| compound | symmetry | case | theory | remark | result | experimental value |
|---|---|---|---|---|---|---|
| TiSi | - | (001) surface slab, about 10 Å thick, with Sn for the outermost Si | PBE | - | magnetic moment 0.1 μB per atom | - |
| 1T-HfS2 | P-3m1 | sheet, 4 layers | PBE | - | ionization energy 6.5 eV | - |
| Al6Sb4AsP | C222 | - | MACE-MPA-0+D3(BJ) (machine-learned potential) | - | bulk modulus 69 GPa | - |
| Y4Sc2In2SN7 | I4mm | middle pair | PBEsol | doubtful | interaction energy of the pair (negative for attraction) 1.002 eV | - |
| La2PtAu | Amm2 | Sr_La defect (next to 3 Au and 4 Pt), 8.33% Sr | PBEsol | - | lattice constant a 4.654 Å; lattice constant b 3.979 Å; lattice constant c 11.02 Å; mean distance from the doped site to its 7 nearest neighbours 3.190 Å; change in volume per atom 0.495 % | - |
| (100) MoP2 surface | C2/m | 11.2 Å film | PBE | - | work function 4.6 eV | - |
| (100) TaVP2 surface | Imm2 | 8.1 Å film | vdW-DF | doubtful: it includes the strain energy of another functional's geometry | surface energy 2.6 J/m² | - |
| (110) 3C-SiC surface | F-43m | 4.6 Å film, hydrogen-capped | PBE | - | surface energy relative to the bulk and H2 molecules -0.114 J/m² | - |
| (001) ReCoSi2 surface | P21 | 14.0 Å film | LDA | - | work function 4.5 eV | - |
| TlGaTe2 | I4/mcm | - | HSE06 | - | theoretical band gap 0.8 eV | band gap 0.84 eV (thermal gap from electrical transport) |
| WMoO6 | Pmc21 | sheet, 1 layer | PBE | - | hole mass (harmonic mean over directions) 1.192 m_e | - |
| Mg2GeSiN4 | P21 | Bi substituting for Mg (site 1 of 2), 1 in 8 | PBEsol | - | net spin moment of the cell 1 μB; largest spin moment on one atom 0.111 μB | - |
| GeBi2Te4 | R-3m | Ga_Ge defect, 1 in 4 | rev-vdW-DF2 | - | lattice constant a 4.357 Å; lattice constant c 41.28 Å; mean distance from the doped site to its 6 nearest neighbours 3.018 Å; change in volume per atom -0.571 % | - |
| HfAl3 | C2/m | - | PW91 | - | density of states within about 0.4 eV of the Fermi level 0.270 states/eV per atom | - |
| PbGe2 | P-6m2 | - | PBEsol | doubtful: it includes the strain energy of another functional's geometry | formation energy 0.3 eV per atom | - |
| Sn2Si3C2Ge3 | P1 | N substituting for C (next to 1 Si), 1 in 6 | r2SCAN | - | density of states within about 0.4 eV of the Fermi level 0.122 states/eV per atom | - |